Calculated properties

When a free-standing 2D crystal of cupric oxide is calculated with GGA-PBEsol, the ⟨d_NN⟩ is 1.924 Å, the separation of the outermost nuclei along the surface normal is 0.514 Å, the lattice parameter a is 3.813 Å and the ⟨d_NN⟩ (Cu site, 4-fold coordination) is 1.924 Å. When Mo5Ni (Cmmm) (at 7.5 GPa) is calculated with LAK, the N(E) within ~0.2 eV of E_F is 0.846 states/eV per atom. We ran GGA-PBEsol on Fe3CoNi2 (Pmmm) (at 7.5 GPa) and found that its net magnetization is 1.73 μB/atom. We ran GGA-PBEsol on LuSbAs (C2) (+3% strain along the [010] axis, no transverse cell relaxation) and found that its ⟨d_NN⟩ is 2.845 Å, its distance from arsenic to the closest atom in its first coordination shell is 2.677 Å and its maximum distance from As to its first-shell neighbors is 3.264 Å. In the lab, SiC (P63mc) shows a hole mass of 1 m_e (6H, single overall value). When 6H-SiC (P63mc) is calculated with GLLB-SC, the hole effective mass (harmonic mean over directions) is 0.618 mₑ. When GaAl3O6 (R3) (applied [1-100]–[11-20] shear of +4.5%) is calculated with r²SCAN (remark: doubtful: it includes the strain energy of another functional's geometry), the strain energy is 7.868 meV/atom. We ran GGA-PBEsol on Fe4Ni3 (Immm) (biaxially strained by -1.2% in the (001) plane) and found that its maximum distance from Ni to its first-shell neighbors is 2.574 Å and its lattice strain perpendicular to the (001) planes is 0.791 %. When HfSi5N8 (I-4) is calculated with PET-MAD-S 1.6 (machine-learned potential) (remark: doubtful: the cell is unstable against strain in DFT), the bulk modulus B_0 is 239 GPa. When a free-standing 2D crystal of SnPtSe4 (biaxial strain ε_∥ = -2%) is calculated with GGA-PBEsol, the ⟨d_NN⟩ is 2.526 Å, the separation of the outermost nuclei along the surface normal is 3.068 Å, the distance from tin to the closest atom in its first coordination shell is 2.658 Å and the maximum distance from Sn to its first-shell neighbors is 2.681 Å. When ScCu2InO4 (C2/m) is calculated with DFT-LDA, the theoretical bandgap is 1.27 eV. We ran PET-OMat-S (machine-learned potential) on ZrSnO4 (Cmmm) and found that its average volume per atom is 12.9 Å³ per atom. We ran GGA-PBE on SbO2 (Fm-3m) and found that its N(E) within ~0.2 eV of E_F is 0.496 states/eV per atom and its mean Fermi velocity ⟨v_F⟩ is 3.657 10⁵ m/s. When Sn2SSe (Pmn21) (at 1.5 GPa) is calculated with DFT-LDA, the theoretical min. direct gap is 0.735 eV. When Co4GeSi3 (P21) (+2.4% uniaxial strain along [010]) is calculated with r²SCAN, the average volume per atom is 11.8 Å³ per atom. When FeCo (Pm-3m) is measured, the volume is 11.66 Å³/atom (diffraction). We ran GGA-PBE on B2 FeCo (Pm-3m) and found that its average volume per atom is 11.6 Å³ per atom. When GeSi5 (I-4m2) is calculated with PET-MAD-S 1.6 (machine-learned potential), the min. optical phonon freq. at Γ (imag. as negative) is 122.7 cm^-1. As measured, SrTiO3 (Pm-3m) has a formation enthalpy of -1671 kJ/mol, or -3.463 eV/atom (298 K, Kubaschewski's thermochemical tables). We ran RPBE on cubic SrTiO3 (Pm-3m) (remark: doubtful: it includes the strain energy of another functional's geometry) and found that its heat of formation is -2.95 eV per atom. We ran revPBE on TaNbCN (P3m1) (ε_biax = -3.6% in the (10-10) plane, all other strains zero) and found that its N(E) within ~0.2 eV of E_F is 0.603 states/eV per atom, its mean Fermi velocity ⟨v_F⟩ is 3.954 10⁵ m/s, its strain energy is 59.85 meV/atom and its avg. in-plane stress (+ = tension) is -20.53 GPa. We ran GGA-PBE on LiFeN (P63mc) (remark: without LO-TO splitting) and found that its highest phonon wavenumber at q = 0 (without LO–TO splitting) is 717 cm^-1. When strontium peroxide (I4/mmm) is calculated with PBE+D3(BJ), the min. optical phonon freq. at Γ (imag. as negative) is 57.71 cm^-1. When Mg5ZnS6 (C2/m) ([100] axis strained uniaxially by -2%) is calculated with GGA-PBEsol, the average volume per atom is 16.9 Å³ per atom. We ran GGA-PBEsol on Ga4P3As (P-4m2) and found that its min. optical phonon freq. at Γ (imag. as negative) is 72.04 cm^-1. When Cs2SiF6 (Fm-3m) (on the lattice of Cs2GeF6) is calculated with r2SCAN+D3(BJ), the theoretical bandgap is 8.04 eV. We ran RPBE on SnGe3Se4 (Cm) (applied [001]–[010] shear of +2.25%) and found that its strain energy is 1.141 meV/atom and its shear component of the stress tensor is 0.634 GPa. We ran DFT-LDA on Ti3Co3GeSi2 (P-6) ([1-100] axis strained uniaxially by -2.4%) and found that its average volume per atom is 12.3 Å³ per atom. We ran DFT-LDA on CaFCl (P4/nmm) (biaxially strained by +0.75% in the (001) plane) (remark: doubtful) and found that its hole effective mass (harmonic mean over directions) is 1.332 mₑ. We ran rev-vdW-DF2 on Sr2BiTaO6 (Pmm2) and found that its heat of formation is -2.61 eV per atom. When unstrained InP (sphalerite, F-43m) is measured, the band gap is 1.35 eV (at Γ). When zinc-blende indium phosphide (F-43m) ([111] axis strained uniaxially by +1%) is calculated with GGA-PBEsol, the theoretical min. direct gap is 0.507 eV. When Sc5In2N7 (C2/m) is calculated with SevenNet-l3i5 (machine-learned potential) (remark: without LO-TO splitting), the highest phonon wavenumber at q = 0 (without LO–TO splitting) is 619 cm^-1. We ran DFT-LDA on TiWCN (P3m1) and found that its net magnetization is 0.00 μB/atom. When TiGeN2O (Cc) is calculated with WC, the hole effective mass (harmonic mean over directions) is 2.009 mₑ. When Ba2Zr2N3F3 (P4mm) (biaxially strained by -1.5% in the (001) plane) is calculated with PET-OMAD-S (machine-learned potential), the strain energy is 5.142 meV/atom and the avg. in-plane stress (+ = tension) is -3.140 GPa.